Relaxed structures from a DFT study of Pt on B's site in BP (F-43m)

They can include metastable forms and reference structures, such as a clean host or a free molecule. Learned potentials proposed many of the starting structures, and made any amorphous part.

A periodic cell (B26P27Pt, charge -3), relaxed in DD-RSH-CAM:
54
Lattice="-6.8043 0 6.8043 0 6.8043 6.8043 -6.8043 6.8043 0" pbc="T T T"
B -4.541 2.262 2.282
B -9.056 6.789 2.278
B -4.513 6.813 2.336
B -6.8 9.107 2.332
P -3.397 3.409 3.406
P -5.675 5.669 3.4
P -7.937 7.939 3.401
B -9.074 4.538 4.544
B -6.783 11.294 4.526
B -4.533 4.548 4.56
B -6.804 6.806 4.554
B -9.067 9.07 4.56
B -4.534 9.077 4.561
P -5.664 3.393 5.666
P -7.943 5.672 5.673
P -3.386 5.686 5.673
P -10.235 7.945 5.665
P -5.665 7.944 5.682
P -7.928 10.21 5.67
Pt -6.625 0.14 6.71
B -6.804 4.528 6.818
B -9.092 6.807 6.816
B -4.536 6.803 6.824
B -11.304 9.12 6.829
B -6.809 9.066 6.825
B -4.524 11.309 6.797
B -9.036 11.368 6.837
P -7.937 3.38 7.941
P -10.244 5.674 7.94
P -5.67 5.667 7.948
P -7.948 7.935 7.947
P -3.387 7.939 7.939
P -10.171 10.244 7.917
P -5.673 10.217 7.94
P -7.919 12.478 7.989
P -12.303 8.128 8.178
B -9.061 4.556 9.074
B -6.802 6.808 9.095
B -9.078 9.073 9.092
B -11.338 11.34 9.093
B -6.822 11.344 9.084
P -7.936 5.673 10.228
P -10.207 7.919 10.226
P -5.665 7.947 10.227
P -12.49 10.208 10.22
P -7.926 10.205 10.198
P -10.204 12.495 10.196
B -9.097 6.844 11.336
B -6.838 9.099 11.331
B -11.33 13.573 11.329
P -12.332 12.284 12.335
P -8.085 8.091 12.357
P -10.202 10.209 12.493
B -9.092 9.093 13.6

A periodic cell (B26P27Pt, charge -2, net moment 1 μB), relaxed in DD-RSH-CAM with forces of up to 0.30 eV/Å left:
54
Lattice="-6.8043 0 6.8043 0 6.8043 6.8043 -6.8043 6.8043 0" pbc="T T T"
B -4.534 2.268 2.279
B -6.805 4.535 2.306
B -9.066 6.801 2.304
B -4.524 6.825 2.308
B -6.787 9.093 2.309
P -3.395 3.41 3.411
P -5.667 5.682 3.411
P -7.926 7.944 3.411
B -6.822 2.317 4.519
B -11.299 6.782 4.517
B -9.065 4.544 4.553
B -4.528 4.549 4.563
B -6.796 6.813 4.563
B -9.065 9.077 4.562
P -5.668 3.403 5.677
P -7.934 5.676 5.682
P -3.378 5.686 5.678
P -10.215 7.94 5.678
P -5.658 7.949 5.682
P -7.924 10.221 5.677
B -9.093 2.31 6.804
B -11.304 4.511 6.804
B -6.796 4.543 6.824
B -9.071 6.812 6.824
B -4.523 6.812 6.824
B -11.333 9.087 6.839
B -6.797 9.081 6.825
B -9.06 11.346 6.839
P -7.929 3.396 7.943
P -10.219 5.68 7.943
P -3.375 7.945 7.942
P -10.197 10.217 7.933
P -5.663 10.228 7.942
P -5.662 5.679 7.952
P -7.932 7.945 7.952
P -12.409 8.02 8.079
P -7.981 12.418 8.069
B -9.06 4.552 9.083
B -6.796 6.813 9.098
B -9.066 9.082 9.091
B -11.33 11.348 9.091
P -7.932 5.678 10.229
P -10.206 7.933 10.208
P -5.661 7.948 10.229
P -12.478 10.21 10.209
P -7.919 10.221 10.207
P -10.19 12.496 10.207
B -9.1 6.843 11.321
B -13.576 11.306 11.322
B -11.331 9.082 11.358
P -8.118 8.148 12.322
P -12.281 12.278 12.321
P -10.198 10.215 12.492
Pt -6.789 6.819 13.458

A periodic cell (B26P27Pt, charge -1, net moment 2 μB), relaxed in DD-RSH-CAM with forces of up to 0.12 eV/Å left:
54
Lattice="-6.8043 0 6.8043 0 6.8043 6.8043 -6.8043 6.8043 0" pbc="T T T"
B -2.311 2.332 0.027
B -4.477 4.49 0.027
B -4.538 2.265 2.298
B -6.802 4.54 2.285
B -9.064 6.808 2.284
P -3.394 3.411 3.415
P -5.668 5.683 3.399
P -7.924 7.943 3.399
B -6.822 2.321 4.538
B -11.296 6.786 4.537
B -6.77 11.304 4.538
B -9.062 4.547 4.553
B -4.533 4.552 4.553
B -6.796 6.813 4.551
B -9.059 9.074 4.553
B -4.53 9.079 4.553
P -5.669 3.418 5.676
P -7.93 5.681 5.68
P -3.394 5.685 5.677
P -10.198 7.941 5.678
P -5.663 7.945 5.68
P -7.923 10.208 5.676
B -6.797 4.551 6.827
B -9.063 6.812 6.826
B -4.53 6.814 6.826
B -11.317 9.102 6.815
B -6.795 9.075 6.827
B -9.079 11.329 6.815
P -7.933 3.413 7.95
P -10.201 5.676 7.949
P -3.392 7.95 7.949
P -10.198 10.215 7.934
P -5.66 10.213 7.949
P -5.663 5.682 7.958
P -7.929 7.944 7.958
P -12.394 8.03 8.027
P -8.003 12.4 8.027
B -9.054 4.557 9.102
B -11.333 6.818 9.089
B -6.796 6.813 9.108
B -13.595 9.086 9.089
B -9.067 9.083 9.091
B -11.329 11.347 9.091
P -7.923 5.684 10.248
P -10.211 7.938 10.204
P -5.669 7.942 10.248
P -12.474 10.201 10.202
P -7.923 10.229 10.202
P -10.185 12.492 10.204
B -9.1 6.84 11.341
P -8.142 8.174 12.366
P -12.254 12.256 12.367
P -10.198 10.215 12.487
Pt -6.796 6.813 13.412

A periodic cell (B26P27Pt, charge -1), relaxed in DD-RSH-CAM with forces of up to 0.12 eV/Å left:
54
Lattice="-6.8043 0 6.8043 0 6.8043 6.8043 -6.8043 6.8043 0" pbc="T T T"
B -4.529 2.271 2.281
B -6.793 4.541 2.312
B -9.058 6.811 2.308
B -4.534 6.815 2.308
B -6.799 9.085 2.312
P -3.394 3.411 3.416
P -5.662 5.679 3.431
P -7.93 7.947 3.43
B -6.813 2.32 4.505
B -11.294 6.794 4.507
B -9.066 4.543 4.557
B -4.524 4.543 4.572
B -6.796 6.813 4.572
B -9.069 9.083 4.572
B -4.526 9.083 4.557
P -5.675 3.403 5.678
P -7.935 5.676 5.687
P -3.381 5.692 5.68
P -10.211 7.934 5.68
P -5.657 7.95 5.687
P -7.917 10.223 5.678
B -9.091 2.311 6.805
B -11.305 4.511 6.805
B -6.798 4.542 6.827
B -9.072 6.81 6.827
B -4.52 6.816 6.827
B -11.362 9.057 6.818
B -6.794 9.084 6.827
B -9.035 11.373 6.818
P -7.933 3.399 7.944
P -10.219 5.676 7.943
P -5.66 5.679 7.949
P -7.932 7.946 7.949
P -3.374 7.949 7.943
P -10.198 10.215 7.947
P -5.659 10.227 7.944
P -12.45 7.982 8.085
P -7.946 12.448 8.085
B -9.063 4.551 9.085
B -6.796 6.813 9.091
B -9.064 9.081 9.089
B -11.332 11.349 9.089
P -7.931 5.678 10.22
P -10.209 7.94 10.205
P -5.661 7.947 10.22
P -12.474 10.205 10.205
P -7.923 10.225 10.205
P -10.188 12.49 10.205
B -9.102 6.832 11.311
B -13.583 11.305 11.309
P -8.121 8.156 12.312
P -12.275 12.274 12.312
P -10.198 10.215 12.499
Pt -6.796 6.813 13.438
